Computed values

- NaNbO3 (space group P4mm), strained +3.6% in shear between [001] and [110]: DFT-LDA computed smallest direct gap 2.797 eV; vs experiment: unstrained NaNbO3 (Pbcm): smallest direct gap = 4.45 eV (295 K, spectroscopic ellipsometry)
- SrSbAsO6 (space group P-31m): DFT (PBEsol) computed smallest direct gap 2.822 eV
- Pb3Sn2HgS6 (space group C2/m), on the lattice of Pb3Sn2HgSe6: HSE06 hybrid DFT computed smallest direct gap 1.100 eV
- C8H7SbTe2 (space group P2_1): DFT-LDA computed smallest direct gap 0.598 eV
- NaGaW2O8 (space group P-3m1): HSE06 hybrid DFT computed smallest direct gap 6.246 eV, median energy of the optical transitions 10.21 eV
- γ-GaSe (space group R3m), at 3 GPa: rev-vdW-DF2 computed smallest direct gap 0.669 eV; vs experiment: GaSe (R3m) at ambient pressure: band gap = 2.1 eV (Photoluminescence)
- CF2OS (space group P2_1/c), -2.25% (010) biaxial strain, out-of-plane dimension fixed: r2SCANh computed smallest direct gap 4.649 eV
- C12H4F4Cl2Se2 (space group P-1), -0.5% uniaxial deformation along [010]: GAM computed smallest direct gap 1.687 eV
- AgBC4N4 (space group P-43m): HSE06 hybrid DFT computed smallest direct gap 6.166 eV
- PdSBr (space group C2/m), biaxial ε_∥ = +3%, (001) plane: HSE12 computed smallest direct gap 2.087 eV
- InAl2P3 (space group C2/m), at 0.5 GPa: TM computed smallest direct gap 0.686 eV
- BaBi2O6 (space group P-31m), external pressure of 7.5 GPa: HSE06@PBE computed smallest direct gap 2.941 eV; vs experiment: BaBi2O6 (P-31m) at ambient pressure: optical gap = 2.6 eV (diffuse reflectance)
- TlLi2BiCl6 (space group R-3), at 0.5 GPa: SCAN0 computed smallest direct gap 5.080 eV
- BiTlSeTe (space group P-6m2): DFT-LDA computed smallest direct gap 0.277 eV
- Ge3Se2Te (space group P3m1): DFT (PBEsol) computed smallest direct gap 0.475 eV
- Ta2Se5 (space group C2/c): GW (G0W0 from HSE06) (remark: doubtful) computed smallest direct gap 0.632 eV
- GaAl4N5 (space group I4/m), -1.5% uniaxial strain along [100]: HSE06 hybrid DFT computed smallest direct gap 5.329 eV, hole mass (harmonic mean over directions) 0.588 m_e, energy relative to the unstrained cell 2.284 meV/atom, uniaxial stress, positive in tension -6.358 GPa
- Sr3Ga3Si2SbO14 (space group P321): r2SCAN0 computed smallest direct gap 6.707 eV, median energy of the optical transitions 13.89 eV
- KIrS2 (space group R-3m): DFT-LDA computed smallest direct gap 1.301 eV
- CaIn2SrCl6 (space group R3): r2SCAN0 computed smallest direct gap 5.601 eV
- CsMnSb (space group P4/nmm): evGW@r2SCAN computed smallest direct gap 1.118 eV
- AlCl3 (space group R-3): HSE06 hybrid DFT computed smallest direct gap 6.879 eV
- Al3Sc2In2N7 (space group I4/mmm), +1.5% biaxial strain in the (001) plane: HSE06 hybrid DFT computed smallest direct gap 1.902 eV
- Ag2HgSiSSe3 (space group Cm): HSE06 hybrid DFT computed smallest direct gap 1.243 eV, median energy of the optical transitions 5.642 eV